First-principles data

| formula | symmetry | system | functional | remark | static dielectric constant | measured |
|---|---|---|---|---|---|---|
| Cu2ZnI4 | I-42m | uniaxial strain ∥ [100]: +1% | r²SCAN | - | 6.6 | - |
| Na2TaBiO6 | R3 | (10-10)-plane biaxial strain: +0.8% | r²SCAN | - | 44.2 | - |
| wurtzite magnesium selenide | P6_3mc | (0001)-plane biaxial strain: +2% | GGA-PBEsol | - | 7.6 | - |
| YScIn2N4 | P-42m | - | GGA-PBEsol | doubtful | 12.5 | - |
| BaTiN2 | I-42d | - | GGA-PBEsol | - | 22.4 | - |
| AgCuAl2S4 | I-4 | - | GGA-PBEsol | - | 8.6 | - |
| MgBiO3 | R-3 | - | GGA-PBEsol | doubtful | 22.0 | - |
| calcium ferrite-type strontium indate | - | (001)-plane biaxial strain: +0.8% | r²SCAN | - | 13.8 | unstrained SrIn2O4 (Pnma): static permittivity = 12.3 (polycrystal, 96.5% dense, microwave dielectric measurement) |
| InSnI3 | C2/m | - | GGA-PBEsol | doubtful | 27.6 | - |
| wurtzite-derived Zn2PN3 | - | uniaxial strain ∥ [100]: -2% | GGA-PBEsol | - | 10.6 | - |
| KBr (potassium bromide) | Cmcm | - | GGA-PBEsol | - | 4.0 | KBr (Fm-3m): static permittivity = 4.78 (bulk) |
| GaAl2BN4 | I-4 | - | GGA-PBEsol | - | 9.6 | - |